We ran SevenNet-0 (machine-learned potential) on Pb2SeSnTe2 [Imm2] and found that its bulk modulus is 34 GPa.

We ran DFT (PBE) on intermetallic LaNi4Cu [P-6m2] (remark: doubtful: the run may have ended in a false, metastable or unconverged electronic or spin state) and found that its largest spin moment on one atom is 0.025 μB.

When the lanthanum titanium aluminum oxide La3TiAl2O9 [P4/mmm] (under biaxial strain of +2% in the (001) plane) is calculated with AM05+U, the density of states within about 0.4 eV of the Fermi level is 0.189 states/eV per atom, the spin polarisation near the Fermi level is 60.24 % and the largest spin moment on one atom is 0.641 μB.

When Pd4SiGe3 [Pm] is calculated with PET-OMat-S (machine-learned potential), the volume is 16.2 Å³/atom.

When AsBiCs2O4 [C2] is calculated with DFT (PBE), the calculated band gap is 2.33 eV.

We ran DFT (PBE) on the lithium bismuth oxide LiBiO2 [R-3m] and found that its formation energy is -1.27 eV/atom.

When intermetallic CoAl3 [P4/mmm] is calculated with DFT (r2SCAN), the volume is 13.7 Å³/atom.

When PbSSeZn [P3m1] is calculated with PET-OMat-S (machine-learned potential), the volume is 29.3 Å³/atom.

When ordered Zr0.5Ti0.5H2 [C2/m] is calculated with DFT (PBE), the lattice constant a is 5.511 Å, the lattice constant b is 3.378 Å, the lattice constant c is 5.493 Å, the density is 4.799 g/cm³, the mean distance to the nearest neighbour is 1.954 Å and the β of the conventional cell is 104.4 °.

When the lead iron tin oxide PbFe2SnO6 [P4/mmm] (at 1.5 GPa) is calculated with CHGNet 0.3.0 (machine-learned potential), the volume is 11.9 Å³/atom.

When MgReSbBi [I4/mmm] (at 3 GPa) is calculated with DFT (PBEsol), the volume is 21.4 Å³/atom.

When rhombohedral aluminum carbide is calculated with DFT (PBE), the volume is 11.5 Å³/atom. Measurements on it find a volume of 11.42 Å³/atom (diffraction).

When the gold bismuth hydride AuBiH4 [Cmmm] is calculated with r2SCAN+D3(BJ), the density of states within about 0.2 eV of the Fermi level is 0.217 states/eV per atom.

When ScInGa2O6 [R3] (+1.5% biaxial strain in the (0001) plane, other dimensions held) is calculated with DFT (PBEsol) (remark: doubtful), the hole mass (harmonic mean over directions) is 2.028 m_e.

We ran DFT (PBE) on ordered Zr0.25Ti0.75O2 [P2/m] (remark: without LO-TO splitting) and found that its highest zone-center phonon frequency is 768 cm-1.

We ran DFT (LDA) on Ge2Sc2Te5 [P-3m1] (under biaxial strain of +1.2% in the (0001) plane) and found that its volume is 27.5 Å³/atom.

We ran DFT (PBE) on ordered Ga0.5Al0.5P [Pmc21] (+3.38% shear, axes [010] and [001]) and found that its hole mass (harmonic mean over directions) is 0.347 m_e, its energy relative to the unstrained cell is 2.931 meV/atom and its shear stress is 1.331 GPa.

When CPb2Si [Pmm2] is calculated with PET-MAD-S 1.6 (machine-learned potential), the formation energy is 0.44 eV/atom.

When fluorite ceria (+3% shear, axes [110] and [001]) is calculated with DFT (PBE) (remark: without LO-TO splitting), the highest zone-center phonon frequency is 418 cm-1. Experimentally, unstrained CeO2 (fluorite, Fm-3m) has a highest zone-centre phonon of 465 cm⁻¹.

When HgZn3S3Te [Cm] (+1.5% uniaxial strain along [001]) is calculated with HSE06+D3(BJ)-ATM (remark: doubtful: it includes the strain energy of another functional's geometry), the energy relative to the unstrained cell is 1.694 meV/atom.

We ran DFT (PBE) on the platinum palladium silicide PtPdSi [F-43m] (under biaxial strain of +1.5% in the (001) plane) and found that its volume is 15.9 Å³/atom.

When the titanium tungsten oxide TiWO5 [Amm2] is calculated with PET-MAD-S 1.6 (machine-learned potential) (remark: without LO-TO splitting), the highest zone-center phonon frequency is 872 cm-1.

We ran PET-OMat-S (machine-learned potential) on the platinum nickel silicide PtNiSi2 [P4mm] (uniaxial [100] strain of +3%) and found that its energy relative to the unstrained cell is 1.675 meV/atom and its uniaxial stress, positive in tension is 1.383 GPa.

When La2PbHfO6 [R-3] is calculated with PBE+U, the bulk modulus is 89 GPa.

We ran DFT (r2SCAN) on Mo2Fe [Fmmm] and found that its density of states within about 0.2 eV of the Fermi level is 0.625 states/eV per atom, its mean Fermi velocity is 5.711 10⁵ m/s, its spin polarisation near the Fermi level is 19.15 % and its largest spin moment on one atom is 2.621 μB.

When cubic double perovskite strontium gallium tantalate is calculated with GLLB-SC, the calculated band gap is 6.63 eV.

When O6Pb2SbSc [P4/mmm] (+3.6% biaxial strain parallel to (100), zero out-of-plane strain) is calculated with DFT (PBE) (remark: doubtful), the hole mass (harmonic mean over directions) is 0.695 m_e.

When InGaAs2 [P3m1] (on the lattice of InGaP2) is calculated with MACE-MPA-0 (machine-learned potential), the lowest optical phonon at the zone centre (negative if imaginary) is 28.66 cm⁻¹.

When the cadmium iron nickel oxide CdFeNi4O8 [F-43m] is calculated with PBE+U, the volume is 11.0 Å³/atom.

We ran DFT (PBE) on the hafnium aluminum carbide Hf4AlC3 [P63/mmc] and found that its density of states within about 0.4 eV of the Fermi level is 0.226 states/eV per atom.

When Ge4SeSn4Te7 [Cm] is calculated with DFT (PBEsol) (remark: doubtful: the gap is so narrow that the bands may be inverted), the hole mass (harmonic mean over directions) is 0.093 m_e.

When the scandium gallium aluminum nitride Sc2GaAlN4 [P3m1] is calculated with DFT (PBE) (remark: doubtful: it includes the strain energy of another functional's geometry), the formation energy is -1.29 eV/atom.